* CsBe4As3 (P4/mmm), on the lattice of CsBe4P3: HSE06 calculated minimum vertical band gap 1.256 eV
* tetragonal ZnCdTe<sub>2</sub> (zinc cadmium telluride) (P-4m2), [110] axis strained by +3%, remaining dimensions unchanged: bond-order (force field) strain energy per atom 5.519 meV/atom, tension-positive uniaxial stress 1.894 GPa
* D019 Fe<sub>3</sub>Ga (P6<sub>3</sub>/mmc), +1% [0001] uniaxial strain: LDA V/N 11 Å³/atom [expt.: unstrained Fe3Ga (Pm-3m): volume 12.67 Å³/atom (diffraction)]
* orthorhombic intermetallic Ba<sub>3</sub>Sr<sub>5</sub>Mg (Imm2), -0.75% (010) biaxial strain: PET-OMat-S (machine-learned potential) V/N 52 Å³/atom
* monoclinic B<sub>2</sub>SbAs (Cm), +1% [100] uniaxial strain: PBEsol reciprocal of the direction-averaged inverse hole effective mass 0.295 m_e, strain energy per atom 1.158 meV/atom, tension-positive uniaxial stress 2.391 GPa
* monoclinic intermetallic Au<sub>8</sub>InSn<sub>2</sub> (C2/m): TM enthalpy of formation -0.1 eV atom⁻¹
* monoclinic KCN<sub>5</sub>O<sub>2</sub> (Cc): SevenNet-0 (machine-learned potential) (remark: without LO-TO splitting) maximum zone-center phonon frequency (no LO-TO splitting) 1378 cm^-1
* AgCNSe (Pnnm), on the lattice of AgCNS: PBEsol conduction-band effective mass 0.60 m_e
* tetragonal MgHg<sub>4</sub>S<sub>4</sub>Te (I-4m2): TASK calculated band-gap energy 0.4 eV
* orthorhombic CsAgSe (cesium silver selenide) (Cmcm): r2SCAN VRH shear modulus G 5.72 GPa, Hill-averaged Young's modulus 15.16 GPa, VRH Poisson's ratio 0.324, longitudinal wave velocity of the polycrystalline aggregate 2.238 km/s, S-wave velocity of the polycrystalline material 1.142 km/s
* tetragonal Sr<sub>2</sub>CoSbO<sub>6</sub> (I4/m), with the lattice vectors of Sr<sub>2</sub>CoBiO<sub>6</sub>: r2SCAN largest on-site spin moment 3.040 μ_B
* monoclinic YNbSe<sub>4</sub> (yttrium niobium selenide) (C2/c): MACE-MPA-0 (machine-learned potential) V/N 25 Å³/atom
* rhombohedral calcium hexafluoroplumbate(IV) (CaPbF<sub>6</sub>) (R-3): PBEsol conduction-band effective mass 0.61 m_e
* monoclinic Hf<sub>2</sub>Se<sub>3</sub> (hafnium selenide) (C2/m), with the lattice vectors of Hf<sub>2</sub>S<sub>3</sub>: HSE06 calculated band-gap energy 0.0 eV
* monoclinic Zr<sub>4</sub>Si<sub>5</sub>Ge<sub>3</sub> (Cm): revTPSS density of states N(E) averaged over approximately E<sub>F</sub> ± 0.4 eV 0.305 states/eV per atom
* triclinic C<sub>10</sub>H<sub>8</sub>Br<sub>2</sub>Cl<sub>2</sub>N<sub>2</sub>Pt (P-1): r2SCAN+D3(BJ) (remark: without LO-TO splitting) maximum zone-center phonon frequency (no LO-TO splitting) 3217 cm^-1
* LiTaS3 (Pnma): r2SCAN conduction-band effective mass 0.65 m_e
* triclinic C<sub>6</sub>H<sub>8</sub>Cl<sub>6</sub>Cu<sub>2</sub>N<sub>4</sub> (P-1), -2.4% (001) biaxial strain: LDA (remark: not the ground state) largest on-site spin moment 0.059 μ_B
* GdCoC2 (Cc): LDA+U density of states N(E) averaged over approximately E<sub>F</sub> ± 0.2 eV 0.309 states/eV per atom, spin polarisation in the vicinity of the Fermi level 11.85 %, largest on-site spin moment 6.963 μ_B
* orthorhombic Sn<sub>3</sub>Si<sub>6</sub>C (Imm2), +1% (001) biaxial strain: r2SCAN maximum first-shell Sn–neighbour separation r<sub>max</sub> 2.570 Å, strain perpendicular to the (001) plane -0.800 %
* orthorhombic intermetallic Nb<sub>5</sub>Ag (Cmmm): TASK density of states N(E) averaged over approximately E<sub>F</sub> ± 0.2 eV 0.851 states/eV per atom
* trigonal intermetallic Nb<sub>3</sub>Mn<sub>5</sub>Co<sub>3</sub>Zn (P3m1), -0.75% [0001] uniaxial strain: PBEsol+DMFT largest lasting magnetic moment of any d shell in the paramagnetic regime 0.766 μ_B, largest instantaneous d-shell moment m<sub>inst</sub> 2.159 μ_B, quasiparticle mass enhancement 1/Z 1.557
* tetragonal K<sub>2</sub>SCl<sub>4</sub>Br<sub>2</sub> (I4/mmm): HSE06 calculated band-gap energy 2.5 eV
* cubic SrGeCl<sub>6</sub> (Fm-3m): HSE06 calculated band-gap energy 3.0 eV
* K2LiBi (Cmcm): r2SCAN calculated band-gap energy 0.8 eV
* rhombohedral Mg<sub>2</sub>NiPdO<sub>6</sub> (magnesium nickel palladium oxide) (R3): HSE06 calculated band-gap energy 2.8 eV
* B20 PtAl (P2<sub>1</sub>3), +0.5% [110] uniaxial strain: PBEsol density of states N(E) averaged over approximately E<sub>F</sub> ± 0.2 eV 0.203 states/eV per atom, strain energy per atom 0.242 meV/atom, tension-positive uniaxial stress 1.046 GPa
* tetragonal intermetallic MnPd (P4/mmm), [001] axis strained by +1.5%, remaining dimensions unchanged: PBEsol calculated band-gap energy 0.0 eV
* trigonal intermetallic Mg<sub>3</sub>Pd<sub>4</sub>Ga<sub>2</sub> (P-3m1), -1.2% (0001) biaxial strain: r2SCAN (remark: doubtful) strain energy per atom 3.162 meV/atom
* orthorhombic CaPtSi<sub>3</sub> (calcium platinum silicide) (Cmmm): PBEsol density of states N(E) averaged over approximately E<sub>F</sub> ± 0.2 eV 0.327 states/eV per atom
* hexagonal yttrium disilicide, +2% [0001] uniaxial strain: r2SCAN lattice parameter a 4.063 Å, c 4.061 Å, volumetric mass density 4.149 g/cm^3, mean nearest-neighbour (NN) spacing 2.598 Å, shortest Y–X distance (X in the first shell) 3.103 Å, maximum first-shell Y–neighbour separation r<sub>max</sub> 3.103 Å [expt.: unstrained YSi2 (P6/mmm): a = 3.85, c = 4.14 Å (diffraction); unstrained YSi2 (hexagonal, P6/mmm): density 4.265 g/cm³ (X-ray)]
* monoclinic BaSrO<sub>4</sub> (barium strontium oxide) (C2/m), at a pressure of 12 GPa: r2SCAN median energy of optical transitions 11.00 eV